DFT results

[vdW-DF3-opt2] Y4Ru2Ag [R-3m], (10-11) surface, 8.2 Å film: vacuum work function = 2.8 eV
[HSE06+D3] ZnSbI [#63], ultrathin sheet, 2 layers: ⟨d_NN⟩ = 2.648 Å, z_max − z_min of the atomic positions = 18.69 Å, mean interlayer distance = 10.91 Å
[LDA] Zr5AlSb3 [#193]: density of states within about 0.4 eV of the Fermi energy = 0.487 states/eV per atom
[PBEsol] TmCo2B2C(100) surface [#139], 6.9 Å film: surface formation energy = 2.5 J m-2
[r2SCAN+rVV10] Sr4Pt2Cu6PbAs7 [#8], middle pair: density of states within about 0.4 eV of the Fermi energy = 0.347 states/eV per atom
[PBEsol] NiO (nickel oxide) [#166]: computed largest eigenvalue gap in the neighborhood of the Fermi level = 0.724 eV, computed electronic gap between occupied and empty levels = 0.724 eV; vs observed: band gap 4.0 eV (powder, O K-edge x-ray emission and absorption)
[HSE06] TaCu [#129]: density of states within about 0.2 eV of the Fermi energy = 0.609 states/eV per atom, mean Fermi speed = 5.597 10⁵ m/s
[r2SCAN+SOC] WMo4Si3(101) surface [#140], 4.4 Å film: computed energy gap = 0.0 eV